Within r²SCAN, triclinic Gd<sub>4</sub>Zr<sub>3</sub>O<sub>12</sub> (P-1, No. 2) is found to have a largest atomic moment of 6.84 μB, a magnetisation of 0.00 T and a lead of parallel spins over the best other order of -3 meV per magnetic atom.
Within r2SCAN+rVV10, tetragonal K<sub>2</sub>BaAs<sub>2</sub> (P4<sub>2</sub>/mnm, No. 136) is found to have a calculated band gap of 0.28 eV.
cubic RbAu (Fm-3m, No. 225) was studied in r²SCAN, where its volume equals 42.1 Å³/atom. As measured, RbAu (Pm-3m) has a volume of 34.41 Å³/atom (293 K, diffraction).
triclinic Na<sub>2</sub>Co(SeO<sub>4</sub>)<sub>2</sub>·2H<sub>2</sub>O (P-1, No. 2) was studied in r2SCAN+U, where its volume equals 10.8 Å³/atom.
Within r²SCAN, orthorhombic Fe<sub>2</sub>BO<sub>4</sub> (Pnma, No. 62) is found to have a net moment of 0.00 μB/atom.
Within r²SCAN, monoclinic NiB<sub>2</sub>O<sub>4</sub> (C2/c, No. 15) is found to have an energy of formation of -2.17 eV/atom.
cubic Mn<sub>3</sub>Rh<sub>4</sub>As (Im-3m, No. 229) was studied in r2SCAN+rVV10, where its largest atomic moment equals 3.91 μB, its magnetisation equals 1.48 T, its size of the spin polarisation at Fermi level equals 91 % and its lead of parallel spins over the best other order equals 20 meV per magnetic atom.
double perovskite NaCa<sub>2</sub>IO<sub>6</sub> was studied in PBE, where its energy of formation equals -1.78 eV/atom.